Calculated properties

In the lab, LiCl (phase not stated) shows an electronic permittivity of 2.78 (4 K). wurtzite LiCl was studied in PBEsol, where its mean clamped-ion dielectric constant equals 2.492. Experimentally, unstrained PbTe (Fm-3m) has a refractive index of 5.5 (at 10600 nm, 298 K). Experimentally, unstrained PbTe (NaCl type, Fm-3m) has an electronic permittivity of 32.8 (300 K). rock-salt PbTe ((001)-plane biaxial strain: +1%) was studied in PBEsol (remark: doubtful), where its mean clamped-ion dielectric constant equals 29.34 and its n_∞ (orientational average) equals 5.417. Within PBEsol+D3(BJ), ordered Mg0.5Zn0.5O (space group Pmc2_1, #26) is found to have a mean clamped-ion dielectric constant of 3.718 and a n_∞ (orientational average) of 1.928. In experiments on unstrained SiC (4-layer polytype, P63mc), the electronic permittivity is 6.78 (along c, fit to measured refractive indices). Within PBE, 4H-SiC ([0001] axis strained uniaxially by -2%) is found to have a mean clamped-ion dielectric constant of 7.045. Within PBEsol, cubic ZrSrO3 is found to have a mean clamped-ion dielectric constant of 4.642, a n_∞ (orientational average) of 2.155 and an extraordinary minus ordinary refractive index of 0.000. ordered Cd0.75Zn0.25S (space group P-43m, #215) ((001)-plane biaxial strain: +1%) was studied in PBEsol (remark: doubtful), where its mean clamped-ion dielectric constant equals 6.377. When unstrained BN (zincblende, F-43m) is measured, the electronic permittivity is 4.46 (300 K). Within PBE, wurtzite BN ([11-20] axis strained uniaxially by +1%) is found to have a mean clamped-ion dielectric constant of 4.607. In the lab, unstrained NaOH (orthorhombic, Cmcm) shows a refractive index of 1.472 (at 589 nm, greatest principal value). Within PBE+D4, monoclinic NaOH (under biaxial strain of +2% in the (001) plane, other dimensions fixed) is found to have a mean clamped-ion dielectric constant of 2.389 and a n_∞ (orientational average) of 1.546. Al4As3Sb (space group Pmm2) was studied in PBE (remark: doubtful), where its mean clamped-ion dielectric constant equals 10.49. When GaN (F-43m) is measured, the electronic permittivity is 5.3 (zincblende, 300 K) and the refractive index is 2.349 (β, cubic, single crystal, at 500 nm, 298 K). Within PBEsol, cubic GaN is found to have a mean clamped-ion dielectric constant of 5.943, a n_∞ (orientational average) of 2.438 and an extraordinary minus ordinary refractive index of 0.000. As measured, Ta2O5 (phase not stated) has an electronic permittivity of 4.84 (refractive index squared). Within PBEsol, Ta2O5 (space group Cmmm, #65) (initial space group P2/m) is found to have a mean clamped-ion dielectric constant of 5.507. ordered Ge1.5Si1.5N4 (space group Imm2, #44) was studied in r2SCAN, where its mean clamped-ion dielectric constant equals 5.487 and its n_∞ (orientational average) equals 2.342.